Computed values

compound & space group & case & functional & remark & result & expt. \\
\hline
UFe4Si4 & I4/m & - & r2SCAN & not the ground state & density of states within about 0.2 eV of the Fermi level 0.461 states/eV per atom; spin polarisation near the Fermi level -0.65 %; largest spin moment on one atom 2.085 μB & - \\
PbZnTe2 & R-3m & at a pressure of 1.5 GPa & SCAN & - & density of states within about 0.2 eV of the Fermi level 0.172 states/eV per atom; mean Fermi velocity 5.957 10⁵ m/s & - \\
C6H4F8N2O6 & P-1 & +1.6% (100) biaxial strain, out-of-plane dimension fixed & HISS & doubtful & mean electron effective mass 8.21 electron masses & - \\
USb2 & P4/nmm & - & r2SCAN & doubtful: the cells may be in different spin or electronic states, so their differences needn't come from the stated change & density of states within about 0.4 eV of the Fermi level 1.368 states/eV per atom; largest spin moment on one atom 2.108 μB & ordered moment = 1.9 μB (for U, at a low temperature, by neutron diffraction, on a single crystal) \\
MgCd2HgSTe3 & Pm & - & LDA & doubtful: it includes the strain energy of another functional's geometry & formation energy -0.46 eV per atom & - \\
Al2TaC2 & Immm & at 3 GPa & r2SCAN & - & longest distance from Ta to its first shell of neighbours 2.175 Å; change in volume -1.507 % & - \\
La2PbI2 & R-3m & biaxial ε∥ = +1%, (001) plane & LDA & - & onset of strong absorption (10 per μm) 0.610 eV; reflectance at 589 nm 26.55 %; refractive index at 589 nm 2.283; extinction coefficient at 589 nm 1.286; refractive index at 193 nm 1.020; extinction coefficient at 193 nm 1.718 & - \\
C22H18N4O6S2 & P2_1/c & [100] axis strained by +1.5%, remaining dimensions unchanged & MACE-MPA-0+D3(BJ) (machine-learned potential) & - & energy relative to the unstrained cell 0.359 meV/atom; uniaxial stress, positive in tension 0.683 GPa & - \\
pyrochlore Ca2Ta2O7 & - & +0.8% uniaxial deformation along [111] & HSE06 & - & lattice constant a 10.46 Å; density 6.437 g/cm³; mean distance to the nearest neighbour 2.052 Å; shortest distance from Ta to its first shell of neighbours 1.970 Å; longest distance from Ta to its first shell of neighbours 1.981 Å; mean transverse strain -0.158 % & unstrained Ca2Ta2O7 (pyrochlore, Fd-3m): a = 10.42 Å \\
UBC & Cmcm & biaxial ε∥ = +1.6%, (001) plane & r2SCAN & - & density of states within about 0.2 eV of the Fermi level 1.175 states/eV per atom; energy relative to the unstrained cell 8.759 meV/atom; mean in-plane stress, positive in tension 7.050 GPa & - \\
Cr3Nb7 & C2/m & - & HSE06 & - & formation energy 0.43 eV per atom & - \\
Mn4NiGa5 & P4/mmm & - & WC & - & density of states within about 0.2 eV of the Fermi level 0.494 states/eV per atom; spin polarisation near the Fermi level -21.90 %; largest spin moment on one atom 2.608 μB & - \\
GaAl4PSb4 & R3m & - & LDA & doubtful: the gap is so narrow that the bands may be crossed or inverted & calculated band gap 0.11 eV & - \\
HgZn4S3Se2 & Imm2 & +2.4% biaxial strain in the (100) plane & Stillinger-Weber (force field) & - & energy relative to the unstrained cell 9.063 meV/atom; mean in-plane stress, positive in tension 2.676 GPa & - \\
Hf2Sn3S10 & P-3m1 & - & rev-vdW-DF2 & - & hole mass (harmonic mean over directions) 0.872 m_e & - \\
Sc3O & P6_3/mcm & - & HSE06 & - & volume 18.3 Å³ per atom & - \\
V3NbAl2N2 & P3m1 & +3% (11-20) biaxial strain, out-of-plane dimension fixed & r2SCAN & doubtful & energy relative to the unstrained cell 29.93 meV/atom & - \\
LaInSeTe & R3m & - & PBEsol & - & static dielectric constant 23.4 & - \\
NaMg3CdP3 & Pmm2 & - & LDA & doubtful: it includes the strain energy of another functional's geometry & formation energy -0.44 eV per atom & - \\
PtNiCu3Al5 & P4mm & - & MACE-MPA-0 (machine-learned potential) & - & volume 13.2 Å³ per atom & - \\
C22H14N2O2S & C2/c & +0.8% biaxial strain in the (100) plane & r2SCAN+D4 & - & energy relative to the unstrained cell 0.061 meV/atom; mean in-plane stress, positive in tension 0.124 GPa & - \\
NiCuPTe2 & Cmc2_1 & - & mBEEF & - & density of states within about 0.2 eV of the Fermi level 0.432 states/eV per atom & - \\
Rh2Co3 & Fmmm & at a pressure of 5 GPa & r2SCAN & - & calculated band gap 0.00 eV & - \\
Ba2AgSbO6 & I4/m & +1.2% uniaxial deformation along [001] & r2SCAN & doubtful: two programs disagree under PBEsol & hole mass (harmonic mean over directions) 2.492 m_e & - \\
LuNiGa5 & P4/mmm & - & PBEsol+SOC & - & density of states within about 0.2 eV of the Fermi level 0.369 states/eV per atom & - \\
Ba3ScO & Pm-3m & - & PBEsol & - & volume 32.7 Å³ per atom & - \\
TaRhAu & I4mm & biaxial ε∥ = -3.6%, (001) plane & PBEsol & - & calculated band gap 0.00 eV & - \\
RhGa2Al6 & P-62m & - & PBEsol & - & volume 16.2 Å³ per atom & - \\
BiNbO4 & Cmc2_1 & - & MACE-MPA-0 (machine-learned potential) & - & formation energy -2.23 eV per atom & - \\
Sc2BiSb & P3m1 & P3m1 ordering, 25% unlike pairs & r2SCAN & - & lattice constant a 4.214 Å; lattice constant c 13.85 Å; density 6.559 g/cm³; mean distance to the nearest neighbour 2.973 Å & - \\
tetragonal GdNbO4 & - & - & PBE0 & - & calculated band gap 6.27 eV & GdNbO4 (monoclinic fergusonite, C2/c): band gap = 4.93 eV (powder, UV-vis diffuse reflectance) \\
ordered Ba0.5Sr0.5Cl2 & P4/mmm & - & LDA & - & volume 27.8 Å³ per atom & - \\